Computed values

PBEsol+DMFT gives the chromium diboride(11-20) surface (R-3m, no. 166) (7.2 Å thick) a calculated energy band gap of 0.00 eV. In experiments on bulk CrB2 (P6/mmm), the band gap is 0 eV (a metal, no gap).
PBEsol gives the Ru4Rh5(110) surface (I4/mmm, no. 139) (11.3 Å thick) a density of states within about 0.2 eV of the Fermi energy of 1.300 states/eV per atom.
r²SCAN gives neutral N_i in HfNb2VN4 (P3m1, no. 156) (32-atom supercell) a displacement d_max of the most displaced host atom of 0.637 Å.
HSEsol predicts that the V5Al3(100) surface (I-4m2, no. 119) (7.4 Å thick) has a calculated energy band gap of 0.00 eV.
r2SCAN+rVV10 gives neutral Va_P (4-fold site) in Y2MnNi4P3 (P-4m2, no. 115) (40-atom supercell) a density of states within about 0.4 eV of the Fermi energy of 0.577 states/eV per atom, a spin polarization near EF of 1.21 %, a total magnetization of the cell of 15.41 μ_B and a maximum local spin moment of 3.714 μ_B.
HSE06 predicts that Pd5Au2Cu (Pbam, no. 55) has a density of states within about 0.4 eV of the Fermi energy of 0.544 states/eV per atom.
HSE06 gives a (101)-cut slab of La2PdGa10 (~13 Å thick, indexed on the ordered crystal's axes) a calculated energy band gap of 0.00 eV.
HSE06+D3(BJ) gives In substituting for Sn (site 3 of 3) in NbSn3S7Se (P3m1) (1 in 9) a substitution energy of 0.90 eV.
LDA gives the ordered Si0.5Sn0.5(10-10) surface (P-3m1, no. 164) (3.7 Å slab, dangling bonds saturated with H) an electron affinity of 3.40 eV.
rMS-RPBEl predicts that a (110)-cut slab of SrCa4Mg (film thickness ~8 Å, plane indexed on the ordered lattice, La replacing the outermost Ca atoms) has a density of states within about 0.2 eV of the Fermi energy of 1.374 states/eV per atom.
r2SCAN+D3(BJ)-ATM predicts that the K2CaBr4(100) surface (C2/m, no. 12) (12.2 Å thick) has a calculated smallest direct gap of 5.068 eV.
PBEsol predicts that Li substituting for Cu (site 1 of 2) in Cu6InGa (P-6m2) (1 in 36) has a density of states within about 0.4 eV of the Fermi energy of 0.299 states/eV per atom.